- FrAt (space group Pm-3m, No. 221): r²SCAN calculated widest gap near the Fermi level 3.167 eV, calculated gap between filled and empty levels 3.167 eV
- GeSb2Te4 (space group R3m, No. 160): CAM-B3LYP calculated widest gap near the Fermi level 2.491 eV, calculated gap between filled and empty levels 2.491 eV
- YSbS3 (space group P21/m, No. 11), Si substituting for Sb (Si(Sb)), 1 of 6 replaced: HSE06 calculated widest gap near the Fermi level 1.233 eV, calculated gap between filled and empty levels 1.233 eV, net spin moment of the cell 1 μB, largest spin moment on one atom 0.251 μB
- Cd4SSeTe2 (space group Amm2, No. 38): r²SCAN calculated widest gap near the Fermi level 0.897 eV, calculated gap between filled and empty levels 0.897 eV
- Pb7Se5Te2 (space group C2/m, No. 12), neutral Te vacancy defect (Vac(Te)), 42-atom simulation cell: HSE06 calculated widest gap near the Fermi level 0.469 eV, calculated gap between filled and empty levels 0.201 eV
- Zn2SSe (space group Pmc21, No. 26), neutral Se vacancy defect (Vac(Se)) (site 2 of 2), 32-atom simulation cell: HLE17 calculated widest gap near the Fermi level 2.113 eV, calculated gap between filled and empty levels 2.113 eV
- RbKCd2As2 (space group P4mm, No. 99), Sr substituting for Rb (Sr(Rb)), 1 of 4 replaced: HSE06 calculated widest gap near the Fermi level 0.595 eV, calculated gap between filled and empty levels 0.000 eV
- V2O5 (space group C2/m, No. 12), Cl substituting for O (Cl(O)) (3-fold site), 1 of 20 replaced: r2SCANh (remark: doubtful: the cell isn't fully relaxed) calculated widest gap near the Fermi level 1.560 eV, calculated gap between filled and empty levels 1.421 eV, net spin moment of the cell 1 μB, largest spin moment on one atom 0.696 μB; vs experiment: undoped V2O5 (Pmmn): band gap = 2.4 eV
- HgZn5S3Se3 (space group Pmm2, No. 25), As substituting for S (As(S)) (site 2 of 3), 1 of 6 replaced: AM05 calculated widest gap near the Fermi level 0.817 eV, calculated gap between filled and empty levels 0.000 eV
- Zn5SSe2Te2 (space group Cm, No. 8), neutral Zn vacancy defect (Vac(Zn)) (next to 1 Se and 3 Te), 30-atom simulation cell: LDA calculated widest gap near the Fermi level 0.835 eV, calculated gap between filled and empty levels 0.000 eV
- Ge4Si (space group Cm), Sn substituting for Si (site 2 of 2), 1 in 6: HSE06 calculated widest gap near the Fermi level 0.913 eV, calculated gap between filled and empty levels 0.913 eV; vs experiment: undoped Ge0.8Si0.2 (diamond, random alloy, Fd-3m): band gap = 0.85 eV (300 K)
- Hf2SnGeO8 (space group Cmm2), neutral Sn-on-Ge antisite, 48-atom cell: PBEsol calculated widest gap near the Fermi level 2.611 eV, calculated gap between filled and empty levels 2.611 eV
- BPSe4 (space group I-4, No. 82): LDA calculated widest gap near the Fermi level 1.257 eV, calculated gap between filled and empty levels 1.257 eV
- CdSO4 (space group Cmcm), F substituting for O (2-fold site), 1 in 24: EV93 calculated widest gap near the Fermi level 3.333 eV, calculated gap between filled and empty levels 0.000 eV
- Cs2Rb2HgBi2 (space group R-3m, No. 166): DD-r2SCANH calculated widest gap near the Fermi level 1.397 eV, calculated gap between filled and empty levels 1.397 eV
- MgBiO3 (space group R-3, No. 148): SOGGA calculated widest gap near the Fermi level 0.935 eV, calculated gap between filled and empty levels 0.935 eV
- OsSi2 (space group Cmce, No. 64), Mn substituting for Os (Mn(Os)) (site 2 of 2), 1 of 8 replaced: DD-RSH-CAM calculated widest gap near the Fermi level 0.382 eV, calculated gap between filled and empty levels 0.382 eV, net spin moment of the cell 1 μB, largest spin moment on one atom 3.169 μB; vs experiment: undoped OsSi2 (orthorhombic, Cmce): band gap = 1.4 eV
- KCrSeTe (space group R3m, No. 160), neutral Te vacancy defect (Vac(Te)), 28-atom simulation cell: HSE06 (remark: doubtful) calculated widest gap near the Fermi level 0.769 eV
- RbNaTa2O6 (space group P4/mmm, No. 123): HSE06 calculated widest gap near the Fermi level 3.520 eV, calculated gap between filled and empty levels 3.520 eV
- MgZnS2 (space group Pmc21): HSE06 calculated widest gap near the Fermi level 3.906 eV, calculated gap between filled and empty levels 3.906 eV
- Mg2Pb2SnS5 (space group R3m, No. 160), neutral Pb vacancy defect (Vac(Pb)) (site 1 of 2), 30-atom simulation cell: HISS calculated widest gap near the Fermi level 2.007 eV, calculated gap between filled and empty levels 2.007 eV
- double perovskite Sr2CaWO6 (space group P21/c, No. 14), Ba substituting for Sr (Ba(Sr)), 1 of 8 replaced: WC calculated widest gap near the Fermi level 3.067 eV, calculated gap between filled and empty levels 3.067 eV; vs experiment: undoped Sr2CaWO6 (double perovskite, P21/c): band gap = 3.51 eV (powder, optical gap quoted from earlier work)
- Ca4Au8SO15 (space group P1, No. 1): r2SCAN+rVV10 calculated widest gap near the Fermi level 1.791 eV, calculated gap between filled and empty levels 1.791 eV
- Pb5Sn2Se7 (space group Immm, No. 71), neutral Se vacancy defect (Vac(Se)) (site 4 of 4), 28-atom simulation cell: r2SCANh calculated widest gap near the Fermi level 0.282 eV, calculated gap between filled and empty levels 0.282 eV